{"formula": "trigonal Ti2SnO6", "sg": "P-31m", "case": "(11-20) face, 10.0-Å-thick slab", "xc": "DFT (r2SCAN)", "theoretical electronic band gap [eV]": 2.72}
{"formula": "tetragonal IrRhNi2", "sg": "I-4m2", "case": "(100) face, 3.6-Å-thick slab", "xc": "DFT (r2SCAN)", "nearest-neighbor distance averaged over all atoms [Å]": 2.444, "vertical distance between the film's topmost and bottommost nuclei [Å]": 2.004, "separation of the closest pair of atoms [Å]": 2.412}
{"formula": "matlockite-type EuOCl", "case": "neutral europium monovacancy (V_Eu), 24-atom simulation cell", "xc": "DFT-PBEsol", "density of states within about 0.4 eV of the Fermi energy [states/eV per atom]": 1.478, "spin polarisation in the vicinity of the Fermi level [%]": 98.95, "cell spin magnetic moment [Bohr magnetons]": 39, "maximum spin magnetic moment on a single atom [Bohr magnetons]": 6.033}
{"formula": "tetragonal Ba2F2BrI", "sg": "P4mm", "case": "sulfur dopant on a bromine site (S_Br), on 1 of 4 sublattice sites", "xc": "PBEsol+D3(BJ)", "theoretical widest band gap in the vicinity of the Fermi level [eV]": 3.783, "theoretical HOMO-LUMO gap [eV]": 0.456}
{"formula": "orthorhombic ordered Ge0.75Si0.25", "sg": "Pmmn", "xc": "hybrid DFT (HSE06)", "lattice parameter along the a axis [Å]": 3.975, "lattice parameter b [Å]": 7.949, "unit-cell parameter c [Å]": 5.605}
{"formula": "rhombohedral TiCo3", "sg": "R-3m", "xc": "DFT (r2SCAN)", "remark": "doubtful", "V/N [Å^3/atom]": 11.6, "observed": "TiCo3 (Pm-3m): volume = 11.80 Å³/atom (diffraction)"}
{"formula": "orthorhombic K2Ag2GeS4", "sg": "Fddd", "case": "(001) face, 5.2-Å-thick slab", "xc": "hybrid DFT (HSE06)", "theoretical electronic band gap [eV]": 3.53}
{"formula": "ScGeTe3", "sg": "P21/m", "xc": "DFT (LDA)", "density of states within about 0.2 eV of the Fermi energy [states/eV per atom]": 0.438}
{"formula": "orthorhombic Sr3MnN3", "sg": "Cmcm", "case": "zinc dopant on a manganese site (Zn_Mn), on 1 of 4 sublattice sites", "xc": "AM05", "remark": "doubtful: it includes the strain energy of another functional's geometry", "energy of substitution [eV]": 1.36}
{"formula": "cubic V", "sg": "Pm-3n", "case": "(001) face, 6.5-Å-thick slab", "xc": "hybrid DFT (HSE06)", "density of states within about 0.2 eV of the Fermi energy [states/eV per atom]": 0.955}
{"formula": "cubic Mg2GeO4", "sg": "Fd-3m", "case": "silver dopant on a magnesium site (Ag_Mg), on 1 of 16 sublattice sites", "xc": "TM", "remark": "doubtful: it includes the strain energy of another functional's geometry", "energy of substitution [eV]": 6.92}
{"formula": "Pb2Sn2SeSTe2", "sg": "Pmm2", "xc": "M06-SX", "remark": "doubtful: it includes the strain energy of another functional's geometry", "ΔH_mix relative to PbSnSeTe (Pmm2) and PbSnSTe (Pmm2) [meV per atom]": 1.461}
{"formula": "Mn2Fe3Al4", "case": "(10-10)-oriented film, thickness ≈ 14 Å, indices referred to the ordered cell, In substituted for the outermost Al", "xc": "DFT-PBEsol", "electron work function [eV]": 4.38}
{"formula": "CdHg4SSe4", "sg": "Imm2", "case": "(100) surface, 8.6 Å film", "xc": "r²SCAN+D3(BJ)+SOC", "remark": "doubtful: it includes the strain energy of another functional's geometry", "surface formation energy [J m⁻²]": 0.33}
{"formula": "rhombohedral Li4ZnN2", "sg": "R-3m", "xc": "hybrid DFT (HSE06)", "lattice parameter along the a axis [Å]": 3.597, "unit-cell parameter c [Å]": 19.12, "density [g/cm^3]": 2.817, "nearest-neighbor distance averaged over all atoms [Å]": 1.959, "separation of the closest pair of atoms [Å]": 1.838}
{"formula": "tetragonal Cs2GeI4", "sg": "I4/mmm", "case": "(100) face, 5.8-Å-thick slab", "xc": "DFT-PBEsol", "electron affinity (EA) [eV]": 3.17}